First-principles data

Co2Cu (space group P2/m)
functional: DFT-PBEsol
volume: 11 Å³/atom

VSnS₃Se (space group P2₁/m)
functional: hybrid DFT (HSE06)
magnetic moment: 0.2 μB/atom

TiNbC₂ (space group R3̄m), (101̄0) surface, 5.4 Å film
functional: DFT-PBE
surface energy: 3.6 J/m2

InGaSeTe (space group Cm), sheet, 2 layers
functional: optB88-vdW
ionization potential: 5.3 eV

TiPdSi₂ (space group P2₁/m)
functional: DFT-PBEsol
volume: 15 Å³/atom

Mg₁₂CdAgIn₂ (space group I4/mmm)
functional: DFT-PBE
density of states within about 0.4 eV of the Fermi level: 0.411 states/eV per atom
energy of mixing from Mg6AgIn and Mg6CdIn in the P4/mmm structure: 1.558 meV/atom

tin disulfide (space group I4₁/amd), S-site P (P_S), 1 in 16
functional: DFT (r2SCAN)
calculated gap between filled and empty levels: 0.587 eV

Ta2WMoS8 (space group P1), P substituting for S (site 2 of 8), 1 in 16
functional: r²SCAN+D3(BJ)
density of states within about 0.4 eV of the Fermi level: 0.408 states/eV per atom

Ta3TiC4 (space group Cmmm), neutral Ta vacancy (site 1 of 2), 32-atom cell, from the pure elements
functional: DFT-PBEsol
formation energy: 5.3 eV

Pb2ZrTiO6 (space group P4mm)
functional: DFT-PBE
static dielectric constant: 79
measured: PbZr0.5Ti0.5O3 (tetragonal perovskite, mainly c-axis oriented, slight rhombohedral content, P4mm): static permittivity = 250 (film, along c, 300 K, LCR meter)

C49-titanium disilicide, (001) surface, 5.3 Å film
functional: DFT (LDA)
work function: 4.7 eV
measured: TiSi2 (Fddd): work function = 3.95 eV

LaY (space group P6₃/mmc), (101̄0) surface, 6.4 Å film
functional: DFT (r2SCAN)
remark: doubtful: it includes the strain energy of another functional's geometry
surface energy: 0.9 J/m2